Computed values

1. AgPbCrF6 (space group P-31c): PBE+U formation energy -2.5 eV per atom
2. orthorhombic yttrium orthochromite, biaxial ε_∥ = +1%, (100) plane: MACE-MPA-0+D3(BJ) (machine-learned potential) (remark: not the ground state) energy relative to the unstrained cell 2.033 meV/atom, mean in-plane stress, positive in tension 2.859 GPa
3. CrN (space group P-6m2), +1.2% biaxial strain in the (11-20) plane: GGA-PBE volume 8 Å³ per atom; vs experiment: unstrained CrN (Fm-3m): volume = 8.92 Å³/atom (diffraction)
4. ScGaMgO4 (space group R3m): LAK calculated smallest direct gap 4.205 eV
5. ordered Ge0.625Si0.375 (space group R3m), +2.25% uniaxial strain parallel to [0001]: B3PW91 calculated band gap 1.4 eV
6. Zr2MoSe6 (space group C2/m): LDA (remark: not the ground state) density of states within about 0.2 eV of the Fermi level 0.662 states/eV per atom, largest spin moment on one atom 0.001 μB
7. orthorhombic LaBCO, biaxial ε_∥ = +2%, (001) plane: WC density of states within about 0.4 eV of the Fermi level 0.534 states/eV per atom
8. InAlN2 (space group Pna21): HSE06@PBE calculated smallest direct gap 2.752 eV; vs experiment: Al0.5In0.5N (alloy, wurtzite, P63mc): optical gap = 2.56 eV (film, sputtered on sapphire, degenerate n-type 10^20-10^21 cm-3, Burstein-Moss shifted)